First-principles data

DFT-LDA predicts that a neutral As vacancy (site 3 of 5) in GaAl7As8 (Amm2) (64-atom cell, from the pure elements) (remark: doubtful: it includes the strain energy of another functional's geometry) has a formation energy of 4.3 eV.
r²SCAN gives a neutral S vacancy (site 3 of 4) in Cd4ZnS4Te (Imm2) (30-atom cell) a computed widest gap near the Fermi level of 1.220 eV and a computed gap between filled and empty levels of 1.220 eV.
HSE predicts that the Ta₂Mo(100) surface (C2/m) (4.0 Å thick film) has a computed band gap of 0.0 eV.
PBEsol+D3(BJ) gives the (100) surface of Cd3S2Te (Imm2) (4.3 Å film) a computed smallest direct gap of 2.293 eV.
WC predicts that the neutral V_{Au} defect in La₂AuZnSi₂ (P6̄m2) (relative to the pure elements, supercell of 24 atoms) (remark: doubtful: it includes the strain energy of another functional's geometry) has a formation energy of 2.2 eV.
r²SCAN gives the neutral Cᵢ defect in Ti₃IrCo₂ (P4/mmm) (24 atoms/cell) (remark: doubtful) a net spin moment of the cell of 7.591 μB.
HSE gives the (101) surface of BaAg4Zn4 (I4/m) (8.1 Å film) (remark: doubtful: it includes the strain energy of another functional's geometry) a surface energy of 0.7 J/m².
SOGGA gives the Hf_{Mo} defect (15-fold site) in pentamolybdenum trisilicide (C2/c) (site fraction 1/20) a density of states within about 0.4 eV of the Fermi level of 0.594 states/eV per atom.
GGA-PBEsol predicts that ordered BaY₂Se₁.₅S₁.₅ (C2/m) has a formation energy of -2.0 eV per atom.
HSE12s predicts that the Sc₃O(112̄0) surface (P6₃22) (13.9 Å thick film) has a work function of 3.0 eV.
GGA-PBEsol predicts that FrK₂CrO₄ (I4̄2m) has a volume of 20 Å³ per atom.
r²SCAN predicts that Mg₃TaPd₄ (P4/mmm) has a density of states within about 0.2 eV of the Fermi level of 0.375 states/eV per atom.
HSE predicts that the Sc₄FeGa(110) surface (C2/c) (12.5 Å thick film) has a work function of 3.4 eV.
r²SCAN predicts that the Ni_{Cu} defect in stannite copper zinc germanium sulfide (I4̄2m) (site fraction 1/10) (remark: doubtful: the run may have ended in a false, metastable or unconverged electronic or spin state) has a mean distance from the doped site to its 4 nearest neighbours of 2.230 Å.
GGA-PBEsol predicts that the neutral Nb_{Ti} defect in TiTa₂Nb₅ (I4/mmm) (relative to the pure elements, supercell of 32 atoms) has a formation energy of -0.2 eV.
r²SCAN predicts that Rb₂H₂SeO₂Cl₄ (Cmc2₁) has a lattice constant a of 10.44 Å, a lattice constant b of 9.983 Å and a lattice constant c of 9.233 Å. When it is measured, a = 10.342, b = 10.124, c = 9.158 Å (296 K, diffraction, on the paper's own axes).
DFT-LDA predicts that the (001) surface of NbPtSi (Pnma) (14.7 Å film) has a density of states within about 0.2 eV of the Fermi level of 0.678 states/eV per atom.
GGA-PBEsol predicts that Ca₂MgTe₂S (Immm) has a hole mass (harmonic mean over directions) of 0.625 m_e and a median energy of the optical transitions of 4.856 eV.
GGA-PBEsol predicts that Tl2MnSiSe4 (I-42m) (remark: not the ground state) has a largest spin moment on one atom of 4.231 μB.
SevenNet-0+D3(BJ) (machine-learned potential) predicts that the Te_{In} defect in thortveitite-type indium disilicate (site fraction 1/10) has a substitution energy of 2.8 eV.
r²SCAN predicts that Sr₂Cu₄AlGe₃ (C222) has a density of states within about 0.4 eV of the Fermi level of 0.398 states/eV per atom.
PET-OMat-S (machine-learned potential) predicts that the Hf₅Fe₄Ga(101) surface (P4/mmm) (9.2 Å thick film) has a surface energy of 2.2 J/m².
GGA-PBEsol predicts that the Rh_{Fe} defect in L21 FeCo₂Ga (site fraction 1/8) has a lattice constant a of 5.652 Å, a mean distance from the doped site to its 8 nearest neighbours of 2.496 Å and a change in volume per atom of 0.820 %.
MS2 gives the bismuth niobate(110) surface (Cmc2₁) (7.6 Å thick film) an ionization potential of 6.9 eV.